Calculated properties

Formula  Symmetry  System  Method  Result  observed
double perovskite Ba$_{2}$MgWO$_{6}$  Fm-3m  -  r²SCAN  formation energy from the elements -3.05 eV/atom  -
Li  Fm-3m  -  r²SCAN  electron-phonon resistivity at 300 K 8.9 uOhm cm  Li (Im-3m): resistivity = 8.55 μΩ cm (273 K, conductivity)
hcp Y  P6$_{3}$/mmc  external pressure of 1 GPa  PBEsol  unit cell dimension a 3.563 Å; unit-cell edge length c 5.556 Å; density ρ 4.834 g/cm^3; average nearest-neighbor distance 3.457 Å; shortest center-to-vertex distance in the Y coordination polyhedron 3.457 Å; distance from yttrium to the furthest atom in its first coordination sphere 3.563 Å  Y (P63/mmc) at ambient pressure: density = 4.47 g/cm³; Y (hcp, P63/mmc) at ambient pressure: a = 3.65, c = 5.741 Å (298 K)
ZnCNi3  Pm-3m  -  PBEsol  density ρ 8.177 g/cm^3; average nearest-neighbor distance 2.014 Å; unit cell dimension a 3.720 Å; mean distance between the zinc site and the 12 closest atoms 2.630 Å  -
cubic diamond (C)  -  +1.6% biaxial (001) strain at constant perpendicular cell length  PBE  CBM effective mass 0.40 mₑ  unstrained C (diamond, Fd-3m): electron mass = 0.386 m_e (single crystal, conductivity, time-resolved cyclotron resonance)
InCuO$_{2}$  R-3m  using the ScCuO$_{2}$ cell parameters  r²SCAN  computed electronic band gap 1.10 eV  -
ZnSe  Cmc2$_{1}$  -  PBEsol  cell volume per atom 22.4 Å³ per atom  ZnSe (F-43m): volume = 22.76 Å³/atom (diffraction)
NaInO$_{2}$  R-3m  +3.6% equibiaxial strain in (0001)  PBEsol  lattice strain perpendicular to the (0001) planes -2.272 %  -
PtAu  R-3m  -  PBE  electronic density of states near the Fermi level (within about 0.2 eV) 0.588 states/eV per atom; average electron speed at the Fermi level 6.365 10⁵ m/s; orientationally averaged unscreened plasma frequency 6.681 eV; bare in-plane plasma frequency ω$_{p}$,ab 6.952 eV; ħω_p,c 6.101 eV; orientation-averaged ρλ product 8.409 10⁻¹⁶ Ω m²  -
MgBeSe$_{2}$  P3m1  -  PBEsol  density ρ 3.723 g/cm^3; average nearest-neighbor distance 2.312 Å; unit cell dimension a 3.879 Å; unit-cell edge length c 6.546 Å; mean distance between the beryllium site and the 4 closest atoms 2.308 Å  -
HfZrCAs  P3m1  -  PBEsol  computed electronic band gap 0.00 eV  -
BeZnSeTe  P3m1  -  PBEsol  Debye temperature Θ$_{D}$ from the average sound velocity 299.2 K  -
Ru$_{2}$Al$_{3}$  I4/mmm  -  r²SCAN  formation energy from the elements -0.77 eV/atom  -
Sc$_{2}$GaAlN$_{4}$  R3m  -  TPSS  formation energy from the elements -1.31 eV/atom  -
CdZnSe2  P-4m2  -  PET-MAD-S 1.6 (machine-learned potential)  cell volume per atom 25.6 Å³ per atom  -
Na2Te  Fm-3m  -  PBEsol  cell volume per atom 31.8 Å³ per atom  volume = 32.42 Å³/atom (diffraction)